| Formula | Space group | System | Method | Remark | Result | experiment |
|---|---|---|---|---|---|---|
| Na3SbO3 | I-43m | at 9 GPa | DFT-PBE | - | calculated electronic band gap 3.07 eV | - |
| HgMnSSe | Cm | - | DFT (LDA) | - | magnetic moment per atom 0.00 μB/atom | - |
| FePtPdNi | Cmmm | - | PET-OMat-S (machine-learned potential) | - | formation enthalpy -0.07 eV atom⁻¹ | - |
| Ta2CrMoP4 | P3m1 | - | DFT-PBEsol | - | density of states within about 0.2 eV of the Fermi energy 0.524 states/eV per atom | - |
| ScInN2 | P4/mmm | - | DFT-PBEsol | - | incompressibility 194 GPa | - |
| ZrSnO4 | P-3m1 | +1.5% equibiaxial strain in (0001) | HSE06@PBE | - | calculated electronic band gap 3.28 eV | - |
| wurtzite InSb | - | - | DFT-PBEsol | - | mean atomic volume 35.1 Å³ per atom | InSb (F-43m): volume 34.12 Å³/atom (diffraction) |
| Ta2N2PI | Pc | - | PBE+D3(BJ) | - | density of states within about 0.4 eV of the Fermi energy 0.390 states/eV per atom | - |
| WSSe | Cm | - | PBE+D3(BJ) | doubtful | CBM effective mass 0.48 m₀ | - |
| LaTiSi2 | Pmn21 | +1% equibiaxial strain in (001) | DFT-PBE | - | calculated electronic band gap 0.00 eV | - |
| CuPt-ordered GaAlAs2 | R3m | +3.6% uniaxial strain along [0001], other dimensions held | DFT-PBEsol | without LO-TO splitting | maximum zone-center phonon frequency (no LO-TO splitting) 342 1/cm | - |
| NiSi2 | Fm-3m | +2.4% equibiaxial strain in (001) | DFT-PBE | without LO-TO splitting | maximum zone-center phonon frequency (no LO-TO splitting) 346 1/cm | - |
| Sn2S3Se | - | sheet, +6% uniaxial strain along a shortest lattice vector, other dimensions held | DFT-PBEsol | - | IP 6.59 eV | - |
| chalcopyrite LiInTe2 | - | +1.5% equibiaxial strain in (001) | DFT-PBE | - | mean atomic volume 34.3 Å³ per atom | - |
| GaAl2PAs2 | I-4m2 | at 2 GPa | revPBE | - | calculated electronic band gap 1.43 eV | - |
| GeGa2Te4 | R3m | - | rVV10 | - | density of states within about 0.2 eV of the Fermi energy 0.308 states/eV per atom | - |
| ZnIn2Se4 | Aem2 | -2.4% biaxial strain in the (001) plane | DFT-PBEsol | - | mean atomic volume 25.9 Å³ per atom | unstrained ZnIn2Se4 (I-4): volume 26.60 Å³/atom (diffraction) |
| ZrWO5 | Pm | under biaxial strain of -4.5% in the (100) plane, other dimensions fixed | HSE06@PBE | - | calculated min. direct gap 4.365 eV | - |
| cubic PbZrO3 | Pm-3m | started as Pmmm | r²SCAN+rVV10 | - | mean atomic volume 14.3 Å³ per atom | PbZrO3 (Pbam): volume 14.27 Å³/atom (100 K, diffraction) |
| LaYNi2O6 | P4/mmm | - | DFT-PBEsol | - | density of states within about 0.2 eV of the Fermi energy 0.244 states/eV per atom | - |
| Sr2TiSnO6 | Fm-3m | - | PET-MAD-S 1.6+D3(BJ) (machine-learned potential) | - | mean atomic volume 12.6 Å³ per atom | - |
| CaAl2Ge2 | P-3m1 | - | DFT (LDA) | - | mean atomic volume 20.5 Å³ per atom | volume 21.68 Å³/atom (293 K, diffraction) |
| MgZnO2 | P4mm | under uniaxial strain of +0.75% in the [001] direction | DFT-PBEsol | - | lattice parameter a 2.997 Å; length of lattice vector c 12.81 Å; mass density 5.270 g/cm^3; mean nearest-neighbour distance 2.116 Å; smallest first-neighbour distance of magnesium 2.111 Å; distance from Mg to its farthest first-shell neighbor 2.134 Å | - |
| WO3 | Pm-3m | under biaxial strain of +1.5% in the (110) plane, other dimensions fixed | DFT-PBEsol | doubtful | directional harmonic mean hole mass ⟨1/mh*⟩⁻¹ 1.727 m₀ | - |
| SnHfO3 | R-3 | -1.5% biaxial strain in the (0001) plane | rev-vdW-DF2 | - | directional harmonic mean hole mass ⟨1/mh*⟩⁻¹ 0.549 m₀; elastic strain energy 5.130 meV per atom; average of the two in-plane principal stresses (tension taken as positive) -3.082 GPa | - |
| Ag4ClI3 | P3m1 | - | PBE+D3(BJ) | doubtful | average high-frequency dielectric constant 5.335 | - |
| Ge4SSeTe2 | Cm | - | MACE-MPA-0 (machine-learned potential) | doubtful: it includes the strain energy of another functional's geometry | total energy with respect to the Pm configuration with 33% unlike-atom pairs 0.499 meV per atom | - |
| NiSi | P63/mmc | from an initial WZ structure | BLYP | - | density of states within about 0.2 eV of the Fermi energy 0.571 states/eV per atom; ⟨vF⟩ 6.355 10⁵ m/s; relative total energy (P213 phase taken as zero) 155.0 meV per atom | - |
| PbGeCSi | P3m1 | at a pressure of 1.5 GPa | rev-vdW-DF2 | - | density of states within about 0.4 eV of the Fermi energy 0.206 states/eV per atom | - |
| AuPO2 | R-3m | in the AuAsO2 lattice | DFT-PBE | doubtful | density of states within about 0.2 eV of the Fermi energy 0.085 states/eV per atom | - |
| CaCdSn2 | P4/mmm | - | DFT-PBE | - | density of states within about 0.2 eV of the Fermi energy 0.454 states/eV per atom | - |
| gamma-Ag3SI | - | - | DFT-PBE | - | formation enthalpy -0.13 eV atom⁻¹ | - |